CsGeO6I (P312); PBEsol; static k value: 7.6
TiCu2Ni2 (I4/mmm); PBEsol; density of states within about 0.2 eV of the Fermi energy: 0.874 states/eV per atom; spin polarisation near the Fermi level: 8.82 %; maximum local spin moment: 0.104 μB
VTa5Pt2 (P-4m2); r²SCAN; mean atomic volume: 16.7 Å3/atom
BaSrSbF (P4/nmm); HSE06; computed band gap: 1.46 eV
Sc2Te2Se (Cc), under +3% shear between [010] and [001]; PET-OMat-S (machine-learned potential); strain energy: 2.605 meV atom⁻¹; σ_shear: 0.974 GPa
In3GaP2Sb2 (C2); MACE-MPA-0 (machine-learned potential); mean atomic volume: 29.1 Å3/atom
Mg2ScCu (F-43m); HSE06; formation energy per atom: -0.06 eV per atom
BaMoBiO6 (P312), on the lattice of BaMoSbO6; SevenNet-l3i5 (machine-learned potential); lowest ω_opt(Γ) (< 0 if imaginary): -41.64 cm^-1
RuAsTe (P21/c); DD-RSH-CAM+SOC; computed band gap: 1.52 eV
In2C3N6 (C2/m); HSE06; computed band gap: 2.14 eV
Pb4GeS4Se (R3m); r2SCAN+rVV10; mean atomic volume: 25.4 Å3/atom
vacancy-ordered double perovskite rubidium hexachlorostannate(IV), uniaxial ε_[001] = +2%, ε_⊥ = 0; r2SCAN+D3(BJ); computed direct gap E_g,dir: 2.968 eV; vs experimental value: unstrained Rb2SnCl6 (Fm-3m): optical gap 4.42 eV (powder, diffuse reflectance)